{"compound": "NbPdSi", "space_group": "P63/mmc", "method": "HSE", "atomic volume [Å³/atom]": 15.1}
{"compound": "sodium bismuth sulfide", "space_group": "I4₁/amd", "method": "LDA (VWN)", "calculated bandgap energy [eV]": 0.73, "expt.": "NaBiS2 (alloy, Fm-3m): band gap 1.4 eV (nanostructure, optical absorption)"}
{"compound": "Ta₃NbN₄O₄", "space_group": "P1", "method": "HSE", "remark": "doubtful: it includes the strain energy of another functional's geometry", "TaNO–NbNO mixing energy (P21/c endmembers as reference) [meV/atom]": 0.169}
{"compound": "Ca₂Rh₃", "space_group": "Immm", "method": "PET-OMat-S (machine-learned potential)", "lowest optical-branch frequency at the BZ center (negative for an imaginary mode) [cm-1]": 77.27}
{"compound": "Li₂NiO₂", "space_group": "R3̄m", "method": "GGA-PBEsol", "density [g cm⁻³]": 3.389, "mean nearest-neighbor separation [Å]": 1.903, "lattice parameter along the a axis [Å]": 3.027, "mean Li-site bond distance (CN = 12) [Å]": 2.595}
{"compound": "BeZn₃Te₄", "space_group": "I4̄2m", "method": "PET-OMat-S+D3(BJ) (machine-learned potential)", "isotropic average of the lattice thermal conductivity tensor at 300 K [W m⁻¹ K⁻¹]": 14.79, "in-plane (⊥ c) lattice thermal conductivity at 300 K [W m⁻¹ K⁻¹]": 15.33, "κL along the c axis at 300 K [W m⁻¹ K⁻¹]": 13.71, "average κL at 300 K (isotopically pure) [W m⁻¹ K⁻¹]": 15.40}
{"compound": "LaPtGa3", "space_group": "I4mm", "method": "vdW-DF2", "ΔEf [eV/atom]": -0.73}
{"compound": "Mo₂SeTe₃", "space_group": "Pm", "system": "[100] axis strained uniaxially by +3%", "method": "LDA", "atomic volume [Å³/atom]": 23.2}
{"compound": "WNiPt₃", "space_group": "Cm", "method": "r²SCAN", "ΔEf [eV/atom]": -0.25}
{"compound": "Hf₂MoCu", "space_group": "Fm3̄m", "method": "sX-LDA", "calculated bandgap energy [eV]": 0.00}
{"compound": "TlGa2Al3As6", "space_group": "P3m1", "method": "PET-OMat-S (machine-learned potential)", "ΔEf [eV/atom]": -0.30}
{"compound": "Mg₃Cd₃Se₅Te", "space_group": "P3m1", "system": "[0001] axis strained uniaxially by -2.4%", "method": "HSE", "calculated bandgap energy [eV]": 1.48}
{"compound": "Al₃PAs₂", "space_group": "Imm2", "method": "PET-OMAD-S (machine-learned potential)", "remark": "without LO-TO splitting", "ω_max(Γ) [cm-1]": 413}
{"compound": "TiZrCGe", "space_group": "P6̄m2", "method": "r²SCAN", "density [g cm⁻³]": 6.223, "mean nearest-neighbor separation [Å]": 2.354, "lattice parameter along the a axis [Å]": 3.214, "unit cell dimension c [Å]": 13.34, "mean Ti-site bond distance (CN = 3) [Å]": 2.154}
{"compound": "In₄NAs₂Bi", "space_group": "P3m1", "method": "LDA", "density of states N(E) averaged over approximately EF ± 0.2 eV [states/eV per atom]": 0.215}
{"compound": "Pd₂AgSn₂", "space_group": "P3̄m1", "method": "PET-OMAD-S (machine-learned potential)", "C44 [GPa]": 29.95, "Poisson's ratio (Voigt–Reuss–Hill average)": 0.392, "isotropic aggregate VP [km/s]": 3.762, "vt (polycrystal) [km/s]": 1.588, "Debye temperature from elastic constants [K]": 199.6}
{"compound": "barium orthoplumbate", "space_group": "Pbam", "method": "GGA-PBEsol", "calculated Eg (direct) [eV]": 1.625}
{"compound": "BaMgSe2", "space_group": "R3m", "method": "LDA", "ΔEf [eV/atom]": -1.66}
{"compound": "SrO₄I₂", "space_group": "Ccce", "method": "PET-OMAD-S+D3(BJ) (machine-learned potential)", "atomic volume [Å³/atom]": 17.6}
{"compound": "Gd6TeO12", "space_group": "R-3", "method": "HSEsol", "remark": "without LO-TO splitting", "ω_max(Γ) [cm-1]": 721}
{"compound": "Pt5Ga", "space_group": "P-62m", "method": "optB86b-vdW", "atomic volume [Å³/atom]": 15.3}
{"compound": "Al₂Se₅", "space_group": "C2/m", "system": "[010] axis strained uniaxially by -1%", "method": "SevenNet-0+D3(BJ) (machine-learned potential)", "lowest optical-branch frequency at the BZ center (negative for an imaginary mode) [cm-1]": -110.2}
{"compound": "YInSc₂Te₂", "space_group": "P4mm", "method": "HSE", "density of states N(E) averaged over approximately EF ± 0.2 eV [states/eV per atom]": 0.654}
{"compound": "tin carbide", "space_group": "P4₂/mnm", "method": "SOGGA11", "remark": "doubtful", "relative permittivity εr (electronic contribution, averaged over directions)": 9.454, "mean long-wavelength refractive index": 3.075}